Task: estimate the GGA-PBEsol result for a two-dimensional (2D) nanosheet of PtSe2 (platinum diselenide) (uniaxially strained in-plane by -2.4%, normal to a shortest lattice vector) (remark: doubtful).
Answer: average electron effective mass 0.27 mₑ

Q: What does SevenNet-0 (machine-learned potential) give for HfVN2 [P-6m2] (remark: without LO-TO splitting)?
A: The maximum zone-center phonon frequency (no LO-TO splitting) is 581 1/cm.

Q: What does r²SCAN give for BaSrZr2O6 [Pmm2] (-1.5% uniaxial strain along [010]) (remark: doubtful)?
A: The directionally averaged hole effective mass (harmonic mean) is 1.400 mₑ.

Q: What does GGA-PBEsol give for a two-dimensional (2D) nanosheet of As1 I1 Pd1 Pt1 (under an in-plane biaxial strain of +2%) (remark: doubtful)?
A: The E_vac − EF is 4.9 eV.

Q: What does PET-OMAD-S (machine-learned potential) give for Cd2 Mg1 [Fd-3m, No. 227] (constrained to the MgZn2 lattice)?
A: The bulk modulus is 220 GPa.

Q: What does GGA-PBE give for zinc-blende GaP [F-43m]?
A: The modulus of rigidity (Hill average) is 51.19 GPa, the Hill-averaged Young's modulus is 125.6 GPa, the c11 is 125.0 GPa, the c12 is 52.31 GPa and the c44 is 64.41 GPa.
As measured, it has a shear modulus of 56.5 GPa, a Young's modulus of 140 GPa, a C11 of 141 GPa, a C12 of 65.2 GPa (zinc blende) and a C44 of 70.5 GPa (single crystal, 298 K).

Q: What does vdW-DF-C09 give for Mo1 S4 Sn1 [P-6m2, No. 187] (ε_biax = -2.4% in the (0001) plane)?
A: The average volume per atom is 19 Å³/atom.

Q: What does GGA-PBEsol give for Bi1 Li2 Nb1 Se6 [P4/m, No. 83]?
A: The DOS within ~0.2 eV of EF is 0.329 states/eV per atom.

Task: estimate the PBE+U result for C18 Eu2 Sr1 [P4/mmm, No. 123].
Answer: unit-cell edge length a 4.520 Å and cell length c 13.24 Å

Task: estimate the GLLB-SC result for 2H-tungsten diselenide (ε_biax = +1% in the (0001) plane).
Answer: average electron effective mass 0.49 mₑ

Q: What does MACE-MPA-0 (machine-learned potential) give for Au2 Nb1 [P6/mmm, No. 191] (at a pressure of 3 GPa)?
A: The average volume per atom is 17 Å³/atom.
Experiment gives Au2 Nb1 (P6/mmm) at ambient pressure a volume of 16.89 Å³/atom (diffraction).

Q: What does SCAN give for Fe1 S4 Ti2 [C2/m, No. 12]?
A: The DOS within ~0.2 eV of EF is 0.498 states/eV per atom.